{"formula": "MnCaOS", "sg": "Cmc21, #36", "xc": "DFT-PBEsol", "remark": "not the ground state", "bulk modulus [GPa]": 74}
{"formula": "Zr5Ge3", "sg": "P63/mcm", "case": "Sn substituting for Zr (8-fold site), 1 in 20", "xc": "SG4", "density of states within about 0.4 eV of the Fermi level [states/eV per atom]": 0.588}
{"formula": "MgGeN2", "sg": "I-42d", "case": "(110) surface, 10.0 Å film", "xc": "DFT-HSE06", "calculated smallest direct gap [eV]": 3.224, "lab value": "MgGeN2 (Pna21): band gap = 4.28 eV (film, optical transmittance)"}
{"formula": "ZrMgN2", "sg": "I41/amd, #141", "case": "(110)-oriented surface, 4.7 Å thick film", "xc": "DFT (LDA)", "remark": "doubtful: the gap is so narrow that the bands may be crossed or inverted", "calculated band gap [eV]": 0.08}